{"compound": "Lu3AuO6", "space_group": "C2/m", "method": "DFT-HSE06", "calculated bandgap energy [eV]": 3.2}
{"compound": "lead metastannate (PbSnO₃)", "space_group": "R-3, rhombohedral", "method": "DFT-HSE06", "calculated bandgap energy [eV]": 4.3, "observed": "PbSnO3 (Fd-3m): band gap 2.8 eV (powder, UV-vis diffuse reflectance)"}
{"compound": "Sc₄ReRu₆As₆", "space_group": "Im-3m, cubic", "method": "DFT-r2SCAN", "calculated bandgap energy [eV]": 0.0}
{"compound": "K₂SrP₄O₁₂", "space_group": "I-4, tetragonal", "method": "DFT-HSE06", "calculated bandgap energy [eV]": 7.6}
{"compound": "YbPtF6", "space_group": "R-3", "method": "DFT-r2SCAN", "calculated bandgap energy [eV]": 0.2}
{"compound": "K₃AgS₂", "space_group": "Ibam, orthorhombic", "method": "DFT-HSE06", "calculated bandgap energy [eV]": 3.2}
{"compound": "Cs₂GeI₂Br₄", "space_group": "I4/mmm, tetragonal", "method": "DFT-HSE06", "calculated bandgap energy [eV]": 0.9}
{"compound": "Cd2Hf3O8", "space_group": "C2/m", "method": "r2SCANh", "calculated bandgap energy [eV]": 4.5}
{"compound": "wolframite-type scandium niobate", "space_group": "P2/c, monoclinic", "method": "DFT-HSE06", "calculated bandgap energy [eV]": 5.1, "observed": "band gap 4.8 eV (monoclinic wolframite-type, powder, UV-vis diffuse reflectance)"}
{"compound": "KLi₂NbO₄", "space_group": "P3₁21, trigonal", "method": "r2SCANh", "calculated bandgap energy [eV]": 6.0}
{"compound": "CeScSi-type GdTiGe", "method": "DFT-PBE", "calculated bandgap energy [eV]": 0.0}
{"compound": "Li₂CaB₂O₅", "space_group": "P2₁/m, monoclinic", "method": "DFT-r2SCAN", "calculated bandgap energy [eV]": 5.0}
{"compound": "copper(II) pyrovanadate (Cu₂V₂O₇)", "space_group": "Fdd2, orthorhombic", "method": "DFT-HSE06", "calculated bandgap energy [eV]": 3.5, "observed": "band gap 2.13 eV (powder, diffuse reflectance)"}
{"compound": "4H-silicon carbide", "method": "r2SCANh", "calculated bandgap energy [eV]": 3.2, "observed": "band gap 3.25 eV (4H, 298 K)"}
{"compound": "BaZnGe", "space_group": "Pnma, orthorhombic", "method": "DFT-r2SCAN", "calculated bandgap energy [eV]": 0.0}
{"compound": "Mg₂AlSbSe₅", "space_group": "P3m1, trigonal", "method": "DFT-r2SCAN", "calculated bandgap energy [eV]": 1.2}
{"compound": "Mg₃Mn₂FeGe₃", "space_group": "Pmmn, orthorhombic", "method": "DFT-r2SCAN", "calculated bandgap energy [eV]": 0.0}
{"compound": "beta-trilithium phosphate", "space_group": "Pmn2₁, orthorhombic", "method": "evGW0", "calculated bandgap energy [eV]": 10.3, "observed": "Li3PO4 (Pnma): optical gap 8.37 eV (single crystal, 78 K, optical absorption edge at K = 100 cm-1)"}
{"compound": "Be₃OF₄", "space_group": "Ima2, orthorhombic", "method": "DFT-r2SCAN", "calculated bandgap energy [eV]": 9.2}
{"compound": "WMoO₆", "space_group": "P1, triclinic", "method": "GW (G0W0 from r2SCAN)", "calculated bandgap energy [eV]": 3.7}
{"compound": "trigonal ZrMo2O8", "space_group": "P-3m1", "method": "DFT-HSE06", "calculated bandgap energy [eV]": 4.7}
{"compound": "CsCdAlSe3", "space_group": "P2221", "method": "DFT-HSE06", "calculated bandgap energy [eV]": 2.3}
{"compound": "Li2BaCaI6", "space_group": "Amm2", "method": "DFT-HSE06", "calculated bandgap energy [eV]": 4.0}
{"compound": "PbMg₂F₆", "space_group": "C2/m, monoclinic", "method": "DFT-HSE06", "calculated bandgap energy [eV]": 5.7}
{"compound": "BiCuS₂", "space_group": "P-3m1, trigonal", "method": "DFT-HSE06", "calculated bandgap energy [eV]": 0.4, "observed": "BiCuS2 (Pnma): band gap 1.65 eV"}
{"compound": "HgBO2", "space_group": "C2/c", "method": "r2SCAN+rVV10", "calculated bandgap energy [eV]": 2.8}
{"compound": "palmierite-type Ba3Nb2O8", "space_group": "R-3m", "method": "DFT-HSE06", "calculated bandgap energy [eV]": 6.2}
{"compound": "ytterbium(II) chloride (YbCl₂)", "space_group": "P6₃mc, hexagonal", "method": "DFT-HSE06", "calculated bandgap energy [eV]": 3.4}
{"compound": "Na₅(C₂)(CN)(CN₂)", "space_group": "Imm2, orthorhombic", "method": "DFT-HSE06", "calculated bandgap energy [eV]": 4.2}
{"compound": "MnCl", "space_group": "R-3m", "method": "r2SCANh", "calculated bandgap energy [eV]": 2.4}
{"compound": "Ba₂AcBiO₆", "space_group": "Fm-3m, cubic", "method": "DFT-HSE06", "calculated bandgap energy [eV]": 3.8}
{"compound": "lithium hexafluoroferrate(III) (Li₃FeF₆)", "space_group": "C2/m, monoclinic", "method": "r2SCAN+U", "calculated bandgap energy [eV]": 3.8}